compound  space group  case  measured  method  remark  result
ordered MoS₁.₅Se₀.₅  -  two-dimensional structure, +1% biaxial strain in its plane  -  revPBE  doubtful  electron affinity 3.8 eV
CdZn₂O₃  #8  -  -  GGA-PBE  -  lattice constant a 12.49 Å; lattice constant b 3.378 Å; lattice constant c 8.051 Å; density 5.868 g/cm³; mean distance to the nearest neighbour 2.030 Å; β of the conventional cell 104.0 °
ordered Mg₀.₅Cd₀.₅SnO₃  #146  +1.5% uniaxial strain along [0001]  -  GGA-PBEsol  -  volume 12 Å³ per atom
ordered In₀.₂₅Ga₀.₃₇₅Al₀.₃₇₅N  #6  +3.38% shear strain between [001] and [010]  -  GGA-PBE  -  energy relative to the unstrained cell 3.246 meV/atom; shear stress 2.494 GPa
Nb₂RuIrO₈  #65  +3% uniaxial strain along [010], other dimensions held  -  GGA-PBE  -  mean distance to the nearest neighbour 2.026 Å; shortest distance from O to its first shell of neighbours 2.006 Å; longest distance from O to its first shell of neighbours 2.106 Å
ordered Mg₀.₈Zn₀.₂O  #87  -  -  revPBE  -  electron effective mass 0.30 electron masses
TiGeN₂O  #9  -  -  GW (G0W0@PBE)  -  calculated smallest direct gap 4.469 eV
Pb₇S₆Se  #12  -1% uniaxial strain along [001]  -  r²SCAN  -  longest distance from Pb to its first shell of neighbours 3.054 Å; mean transverse strain 0.345 %
cubic perovskite CsHgF₃  #221  -  volume 19.09 Å³/atom (diffraction)  PBE+D3(BJ)  -  volume 19 Å³ per atom
silicon disulfide  #122  on the lattice of GeS2  -  HSE06@PBE  -  calculated band gap 4.4 eV
KLaO₂  #166  +3.6% biaxial strain in the (10-10) plane  -  GGA-PBE  -  calculated band gap 3.5 eV
T1-phase sodium niobate  -  -  -  GGA-PBEsol  -  energy relative to the Pm-3m structure -17.02 meV/atom